Simulation summary

compound, symmetry, case, functional, remark, volume [Å³/atom], measured
Cu4CoNiSn2, "Amm2, orthorhombic", under uniaxial strain of +2.4% in the [001] direction, SevenNet-l3i5 (machine-learned potential), -, 13.8, -
Ta8C5, "R-3m, rhombohedral", -, MACE-MPA-0 (machine-learned potential), -, 13.0, -
CaMgAsI, Pmm2, +1.5% biaxial strain in the (001) plane, PBEsol, -, 36.1, -
Pb3ZrTi2O9, "P4mm, tetragonal", -, SevenNet-l3i5 (machine-learned potential), doubtful: it relaxed to a cell whose proportions differ from the given one's by over 8%, 14.5, -
wurtzite LaN, P63mc, -, r²SCAN, -, 21.9, LaN (Fm-3m): volume = 18.30 Å³/atom (diffraction)
VO2(R), -, under uniaxial strain of -2% in the [001] direction, PBEsol, -, 9.6, unstrained VO2 (P42/mnm): volume = 9.77 Å³/atom (diffraction)
Ge7Si3, "R3m, rhombohedral", -, GFN1-xTB (tight binding), -, 23.6, -
AlCu, "R-3m, rhombohedral", -3% (0001) biaxial strain, EAM (force field), -, 12.5, unstrained AlCu (C2/m): volume = 14.03 Å³/atom (diffraction)
ScLuTi2O6, P-3m1, +0.8% biaxial strain in the (10-10) plane, SevenNet-l3i5 (machine-learned potential), -, 12.1, -
BiTeCl, "P6_3mc, hexagonal", -1% (0001) biaxial strain, PBE+D3(BJ), -, 32.1, -
YGa3InN5, "Imm2, orthorhombic", -, SCAN, -, 11.1, -
SnGe2SiO8, Pmmm, -, rigid-ion Morse (force field), -, 9.8, -
CuAu-ordered InGaSb2, "P-4m2, tetragonal", -, PBEsol, -, 31.3, -
TaSi, "Cmmm, orthorhombic", -, r²SCAN+rVV10, -, 15.5, -
LaGaO3, "P6_3/mmc, hexagonal", -, PBE, -, 14.5, LaGaO3 (Pnma): volume = 11.78 Å³/atom (diffraction)
ZrNbO4, "P4/mmm, tetragonal", under uniaxial strain of +0.8% in the [001] direction, PBE, -, 10.8, -
GeSnO3, Amm2, at 5 GPa, PBE, -, 13.2, -
Na2Li3F5, "I4/mmm, tetragonal", +1.5% (001) biaxial strain, PET-MAD-S 1.6 (machine-learned potential), -, 10.2, -
Ge2HfSiO6, "P4/mmm, tetragonal", -, MACE-MPA-0 (machine-learned potential), -, 12.0, -
CoZrN2Cl, "F222, orthorhombic", +1.2% (001) biaxial strain, PBEsol, -, 14.8, -
LiInTe2, P3m1, -, PBE+D3(BJ), -, 31.6, -
Be3ZnO4, "I-42m, tetragonal", -, PBE, -, 8.1, -
TiMoSSe3, P3m1, -, rev-vdW-DF2, -, 20.4, -
CuAsBr2I2, P2/m, at 1.5 GPa, MACE-MPA-0+D3(BJ) (machine-learned potential), -, 27.2, -
Mg2SSe, "P3m1, trigonal", -, PBEsol, -, 24.3, -
Cs2SeBr6, Fm-3m, -0.5% biaxial strain in the (001) plane, PBE, -, 35.1, -
InGaPSb, "Pmm2, orthorhombic", -, rev-vdW-DF2, -, 28.2, -
BaSnZr2O6, "P4/mmm, tetragonal", -, PBE, -, 14.9, -
Au2PTe3I2, Pm, -1% biaxial strain in the (001) plane, PBE, -, 30.4, -
Pb2SSe, P4/mmm, at 2 GPa, PBE, -, 27.6, -
AgIn, "P3m1, trigonal", -, MACE-MPA-0 (machine-learned potential), -, 21.8, -
β-NiAl, -, under uniaxial strain of +2% in the [110] direction, PBE, -, 12.2, unstrained NiAl (Pm-3m): volume = 11.96 Å³/atom (diffraction)